Simulation summary

* RbY(TeO3)2 (Pnma): r²SCAN cell volume per atom 18 Å3/atom; vs measured: volume 17.90 Å³/atom (298 K, diffraction)
* clathrate-I Ba4Cu3Ge20: PBE+D3 ΔHf -0.3 eV/atom
* spinel ZnFe2O4: BEEF-vdW shear modulus of a randomly oriented polycrystal 60.1 GPa, polycrystalline Young's modulus E 159 GPa, Poisson coefficient ν in the isotropic approximation 0.322, elastic stiffness c11 203 GPa, elastic stiffness c12 122 GPa, elastic stiffness c13 122 GPa; vs measured: shear modulus 62.5 GPa (single crystal, Hill average of ultrasonic elastic constants of Watanabe et al.), C11 250.5 GPa (ultrasonic phase comparison), C12 148.4 GPa (ultrasonic phase comparison)
* zincblende MgS, on the r2SCAN structure: HSE06 calculated band gap 4.5 eV
* RbPb2Cl5 (P2_1/c, no. 14): revTPSS calculated Eg^dir 3.90 eV; vs measured: band gap 4.83 eV (monoclinic)
* 211 MAX phase Ti2AlC: PBEsol elastic stiffness c33 284 GPa, elastic stiffness c44 115 GPa, elastic stiffness c66 127 GPa
* Rb2In2(Te4O10)(TeO3)2 (P-1): PBE0 lattice parameter a 5.813 Å, b 7.723 Å, c-axis lattice parameter 11.216 Å, α 79.07 deg, β 89.61 deg, unit-cell parameter γ 72.39 deg
* Mg2Si (Fm-3m): LDA shear modulus of a randomly oriented polycrystal 49.1 GPa, polycrystalline Young's modulus E 115 GPa, Poisson coefficient ν in the isotropic approximation 0.175, elastic stiffness c11 124 GPa, elastic stiffness c12 26.5 GPa, elastic stiffness c13 26.5 GPa; vs measured: shear modulus 47.6 GPa (single crystal, isotropic average of measured single-crystal elastic constants), Young's modulus 110 GPa (resonant ultrasound), Poisson's ratio 0.18, C11 121 GPa, C12 22 GPa
* Ba2SmInTe5 (Cmc2_1, no. 36), on the r2SCAN+rVV10 structure: HLE17 (remark: 4f levels left out) calculated Eg^dir 0.98 eV
* rocksalt NdN, on the r2SCAN structure: r2SCANh (remark: 4f levels left out) calculated band gap 0.6 eV
* CoBr2 (P-3m1, no. 164): r2SCANh lattice parameter a 3.754 Å, c-axis lattice parameter 6.371 Å; vs measured: a = 3.728 Å (CdI2 type)
* M'-YTaO4: r2SCAN, corrected for spin-orbit coupling calculated Eg^dir 4.96 eV; vs measured: YTaO4 (C2/c): band gap 5.0 eV (transmittance)
* schafarzikite (FeSb2O4): r2SCAN0 (remark: in its own antiferromagnetic order) magnetization M 0.0 μ_B/atom
* Mn2Al3Si3O11(OH)3 (P2_1/m, no. 11): vdW-DF2 bulk elastic modulus 122 GPa
* double perovskite Cs2NaFeCl6 (Fm-3m): HSEsol highest Γ phonon frequency (with NAC) 307 cm^-1
* L21 Cu2MnAl: rev-vdW-DF2 cell volume per atom 13 Å3/atom; vs measured: volume 13.17 Å³/atom (diffraction)
* Ba2HgS5 (Pnma, no. 62): r2SCAN, corrected for spin-orbit coupling ΔHf -1.4 eV/atom
* orthorhombic PbBr2, on the r2SCAN+rVV10 structure: diffusion Monte Carlo atomization energy per atom 3.07 eV/atom; vs measured: cohesive energy 166.3 kcal/mol, or 2.404 eV per atom
* NdB6 (Pm-3m, no. 221): SCAN bulk elastic modulus 184 GPa; vs measured: bulk modulus 205 GPa (single crystal, 200 K, ultrasonic)
* Eu2ZnGe2OS6 (P-421m): vdW-DF3-opt2 spin contribution to the Eu magnetic moment 6.68 Bohr magnetons
* FeOCl (Pmmn, no. 59): vdW-DF2 (remark: in its own antiferromagnetic order) magnetization M 0.0 μ_B/atom
* PdTe2 (P-3m1, no. 164): revTPSS ΔHf -0.3 eV/atom; vs measured: formation enthalpy -75.75 kJ/mol, or -0.2617 eV/atom (298.15 K, solution calorimetry)
* CdCl2-type NiCl2 (R-3m, no. 166): revTPSS (remark: it relaxed far from the starting structure) magnetization M 0.7 μ_B/atom
* CsLaP4O12 (P2_1, no. 4), on the r2SCAN structure: DD-RSH-CAM with spin-orbit coupling calculated Eg^dir 10.16 eV
* Sr2ZnSn2OS6 (P-42_1m, no. 113): SCAN lattice parameter a 9.659 Å, c-axis lattice parameter 6.335 Å; vs measured: a = 9.664, c = 6.33 Å (tetragonal)
* ReCl3 (R-3m, no. 166): HSE06 (remark: it relaxed far from the starting structure) calculated band gap 1.8 eV
* orthorhombic PrScO3: PBE cell volume per atom 13 Å3/atom; vs measured: volume 13.01 Å³/atom (298 K, diffraction)
* zincblende BAs, on the r2SCAN+rVV10 structure: r²SCAN (remark: of the electrons alone, at long wavelengths) optical refractive index 3.05, double refraction 0.000; vs measured: refractive index 3.04 (at 908 nm, Fabry-Perot interference)
* KSi2P3 (C2/c, no. 15): vdW-DF-cx ΔHf -0.4 eV/atom
* Re3B (Cmcm, no. 63), on the r2SCAN structure: RPA bulk elastic modulus 388 GPa; vs measured: bulk modulus 409 GPa (high-pressure X-ray diffraction)
* chalcostibite CuSbS2: PBEsol highest Γ phonon frequency (with NAC) 343 cm^-1
* aragonite (CaCO3), on the r2SCAN structure: r2SCAN with independent particles and r2SCAN's gap, at long wavelengths optical refractive index 1.72, double refraction 0.198; vs measured: refractive index 1.63 (aragonite, at 589 nm, mean of principal indices), size of the birefringence 0.156 (aragonite, at 589 nm)